Calculated properties

Cs2NaTiF6 (Fm-3m), (110) surface, 12.3 Å film by LDA (remark: doubtful: it includes the strain energy of another functional's geometry) => surface energy 0.54 J/m2
Co (#191), (0001) surface, d_slab = 8.8 Å by optPBE-vdW => work function 5.02 eV [measured: Co (hcp, P63/mmc): work function = 5.1 eV ((0001) face, 300 K, photoemission)]